DFT results

PET-OMat-S (machine-learned potential) gives rhombohedral CrFe3Zr2 (space group R-3m, no. 166) (remark: not the ground state) a volume of 14.2 Å³ per atom. r2SCAN+SOC predicts that tetragonal AgAuCu (space group I4mm, no. 107) has a volume of 15.4 Å³ per atom. SevenNet-0 (machine-learned potential) gives CsKSbF6 (space group P3m1) a volume of 19.2 Å³ per atom. MACE-MPA-0 (machine-learned potential) predicts that ε-Cu3Sn (space group Pmmn) (-3.6% biaxial strain in the (010) plane) has a volume of 14.1 Å³ per atom. Measurements on unstrained Cu3Sn (Pmmn) find a volume of 14.05 Å³/atom (diffraction). PET-OMAD-S (machine-learned potential) gives tetragonal Ag2HgSe4Si (space group I-42m, no. 121) a volume of 25.1 Å³ per atom. vdW-DF2 gives chalcopyrite As2CdSn a volume of 32.3 Å³ per atom. EAM (force field) gives B2 AlCo (+1% biaxial strain in the (111) plane) a volume of 13.2 Å³ per atom. r2SCAN+D4 predicts that cubic MgSiZn (space group F-43m, no. 216) has a volume of 18.3 Å³ per atom. PBEsol predicts that HfRuCuSi2 (space group I-4m2) has a volume of 14.4 Å³ per atom. PET-MAD-S 1.6 (machine-learned potential) predicts that rhombohedral As3KMg4 (space group R-3m, no. 166) has a volume of 25.1 Å³ per atom. r²SCAN predicts that tetragonal AsPd5Zn (space group P4/mmm, no. 123) has a volume of 15.4 Å³ per atom. SevenNet-0+D3(BJ) (machine-learned potential) predicts that monoclinic Ge2InO7Sc (space group C2, no. 5) has a volume of 12.9 Å³ per atom. HSE06 gives tetragonal AgAlCd2Te4 (space group I-42m, no. 121) (-1.5% biaxial strain in the (001) plane) a volume of 32.7 Å³ per atom. PET-OMat-S (machine-learned potential) gives CaMgS2 (space group P4/mmm) a volume of 20.8 Å³ per atom. PBEsol predicts that InBr2I (space group P63/mmc) has a volume of 45.3 Å³ per atom. HSE06 gives orthorhombic MnO6Pd2Pt (space group Cmmm, no. 65) (-0.75% biaxial strain in the (001) plane) a volume of 11.0 Å³ per atom. PBEsol predicts that tetragonal AuPd2Sc (space group P4/mmm, no. 123) has a volume of 15.8 Å³ per atom. PET-OMat-S (machine-learned potential) predicts that tetragonal Au4Nb3V (space group I4/mmm, no. 139) has a volume of 17.3 Å³ per atom. r²SCAN predicts that W3Mo (space group Immm) has a volume of 15.8 Å³ per atom. HSE06 gives rhombohedral Al2Bi2Ca (space group R-3m, no. 166) a volume of 30.4 Å³ per atom. PBEsol gives trigonal KRhS2 (space group P-3m1, no. 164) a volume of 19.7 Å³ per atom. MACE-MPA-0 (machine-learned potential) predicts that tetragonal O5Sc2SeSr3 (space group P4/mmm, no. 123) has a volume of 16.9 Å³ per atom. PBEsol predicts that In5P3AsSb (space group Cm) (+0.75% biaxial strain in the (001) plane) has a volume of 27.8 Å³ per atom. r2SCAN+rVV10 predicts that monoclinic CuInMg2Se4 (space group Cm, no. 8) has a volume of 25.1 Å³ per atom. PBEsol predicts that orthorhombic AsBa4Cl5 (space group Immm, no. 71) has a volume of 35.1 Å³ per atom. LDA predicts that tetragonal Ag2CaS4Sn (space group I-42m, no. 121) has a volume of 24.1 Å³ per atom. LDA predicts that monoclinic AsIn3PSb (space group Cm, no. 8) has a volume of 28.7 Å³ per atom. PBEsol predicts that tetragonal MgNRh (space group P4/mmm, no. 123) has a volume of 12.1 Å³ per atom. rVV10 predicts that orthorhombic F2OSe (space group Pca2_1, no. 29) has a volume of 15.7 Å³ per atom. Experimentally, F2OSe (Pca21) has a volume of 16.44 Å³/atom (diffraction). EAM (force field) predicts that orthorhombic MoPt5 (space group Cmmm, no. 65) has a volume of 15.2 Å³ per atom. r2SCAN+rVV10 gives rhombohedral GeSb2Se4 (space group R-3m, no. 166) a volume of 25.7 Å³ per atom. HSE06 gives Ni5PtB6 (space group Cm) a volume of 9.1 Å³ per atom.